DFT (r2SCAN) run on scandium indium sulfide ScIn3S6 (No. 146) finished: density = 4.38 g/cm³, energy above competing phases = 38 meV/atom, cohesive energy = 3.97 eV/atom
Boltzmann equation in r2SCAN run on β-Lu2Si2O7 finished: share of the lattice thermal conductivity that is tunnelling between modes at 300 K by the Boltzmann equation in r2SCAN = 2.43 %, ratio of the best direction's lattice thermal conductivity to the worst's at 300 K by the Boltzmann equation in r2SCAN = 1.59, lattice thermal conductivity in r2SCAN at 300 K in the worst direction = 7.07 W/(m K), mean width of the phonons, as a share of their frequency, at 300 K by the Boltzmann equation in r2SCAN = 1.64 %, mean lattice thermal conductivity at 300 K by the Boltzmann equation in r2SCAN = 9.22 W/(m K) [measured: thermal conductivity = 4.4 W/(m K) (295 K)]